Crystal; Space group; Case; experiment; Theory; Remark; Energy of formation [eV per atom]
AuCuSnBi; P3m1; -; -; PET-OMat-S (machine-learned potential); -; 0.0
ZrGeSb; P4/nmm; -; -; MACE-MPA-0 (machine-learned potential); -; -0.6
Ti₂VW₃N₆; Imm2; -; -; r2SCAN; -; -1.1
C49-TiSi₂; -; -; TiSi2 (orthorhombic, Fddd): formation enthalpy = -42.9 kcal/mol, or -0.62 eV/atom; LDA; -; -0.6
CsKAgBiI₂Br₄; I4̄m2; -; -; PBEsol; -; -1.1
ordered Sn₀.₆Si₀.₃₅Ge₀.₀₅; Pm; -; -; r2SCAN; -; 0.1
MoRu; P6̄m2; -; -; PET-MAD-S 1.6 (machine-learned potential); -; 0.1
HfZr₂TiSe₈; P2/m; 2D sheet, 1L nanosheet; -; r2SCAN+D3(BJ); -; -1.4
ordered Hf₀.₅Ti₀.₅O₂; C2/m; -; HfTiO4 (orthorhombic alpha-PbO2 type, disordered, Pbcn): formation enthalpy = -2034 kJ/mol (powder, 298 K, oxide-melt solution calorimetry with tabulated oxide enthalpies); MACE-MPA-0 (machine-learned potential); -; -3.4
Sb₄AsTe₄Br; Cm; 2D sheet, 1L nanosheet; -; vdW-DF-cx; doubtful: it includes the strain energy of another functional's geometry; -0.1
PtNiSi₂; Pmc2₁; -; -; LDA; doubtful: it includes the strain energy of another functional's geometry; -0.7
pyrite-type PdAs₂; -; -; -; PBEsol; doubtful: it includes the strain energy of another functional's geometry; -0.3
ordered NiP₀.₅As₀.₅; C2/m; -; -; PET-OMat-S (machine-learned potential); -; -0.4
GeO₂; I4/mmm; -; GeO2 (phase not stated): formation enthalpy = -580 kJ/mol (298 K); LDA; -; -1.7
Pb₄Sn₂Se₄TeS; Amm2; -; -; LAK; doubtful: it includes the strain energy of another functional's geometry; -0.5
HgZnS2; P63mc; -; -; r2SCAN; -; -0.6
TaAsO₅; C2/c; -; -; r2SCAN; -; -2.2
YScB₄; Immm; -; -; PBEsol; -; -0.7
WSSe; Cm; -; -; MS2; doubtful: it includes the strain energy of another functional's geometry; -0.7
ceria (CeO2); Fm-3m; -; formation enthalpy = -1090 kJ/mol (powder, calorimetry); MACE-MPA-0 (machine-learned potential); -; -3.6
Ag₂AlGaAs₂I₂; C2; -; -; SevenNet-l3i5 (machine-learned potential); -; -0.2
SnSi₅C₃Ge₃; Pm; -; -; PBE; -; 0.3
VNiP; F4̄3m; -; -; PBEsol; -; -0.4
NbSTe; R3m; -; -; PBE+D3(BJ); -; -0.8
Mg2SiO4; Fd-3m; -; formation enthalpy = -513.3 kcal/mol, or -3.18 eV/atom (spinel, 298 K); MACE-MPA-0 (machine-learned potential); -; -2.9
ZrTaSnSe₅S; -; 2D sheet; -; MACE-MPA-0 (machine-learned potential); -; -0.8
Mg₃Zn₃Te₅Se; P31m; -; -; PET-OMat-S+D3(BJ) (machine-learned potential); -; -0.6
ordered Zr₀.₅Ti₀.₅O₂; C2/m; -; ZrTiO4 (Pbcn): formation enthalpy = -2024.1 kJ/mol (298 K); PBEsol; -; -3.3
GaAlO₃; R3̄; -; -; LDA; doubtful: it includes the strain energy of another functional's geometry; -2.8
ordered PdTe₀.₂₅S₁.₇₅; R3; -; -; PBEsol; doubtful: it includes the strain energy of another functional's geometry; -0.3
β-Sn-type InSb; -; -; InSb (cubic, F-43m): formation enthalpy = -30.5 kJ/mol (298 K); MACE-MPA-0 (machine-learned potential); -; 0.0
Zn₄SiGe₃N₈; P1; -; -; LDA; doubtful: it includes the strain energy of another functional's geometry; -0.7